Pb2SSe (Pmn21), (100) surface, 8.6 Å film / DFT (PBEsol) / calculated Eg^dir: 1.091 eV; vs experiment: bulk PbS0.5Se0.5 (alloy, Fm-3m): band gap 0.33 eV (300 K)
Nb3CN2 (P-6m2), (11-20) facet, 4.5 Å thick film / DFT (PBE) / specific surface energy: 2.8 J m-2
Rb2KB2Ta3O12 (Amm2) / SevenNet-l3i5+D3(BJ) (machine-learned potential) / average volume per atom: 13 Å³ per atom
SnSiGe2 (P3m1), In substituting for Sn (next to 4 Ge), 1 in 8 / DFT-LDA / ΔE_sub: 0.3 eV
Ta2NbRu3 (P4/mmm), (110) facet, 4.3 Å thick film / PW91 (remark: doubtful: it includes the strain energy of another functional's geometry) / specific surface energy: 2.4 J m-2
L12 VIr3, (111) facet, 11.0 Å thick film / rev-vdW-DF2 (remark: doubtful: it includes the strain energy of another functional's geometry) / specific surface energy: 2.9 J m-2
Bi2OS2, two-dimensional crystal / r2SCAN+D3(BJ) / EA: 3.9 eV
TaMoN2, (10-10) surface slab, ~7 Å thick, outermost N replaced by As / DFT (PBEsol) / average nearest-neighbor distance: 2.210 Å / thickness t measured between outermost atomic centres: 8.314 Å / separation between a replacement atom and the closest atom in the rest of the thin film: 2.670 Å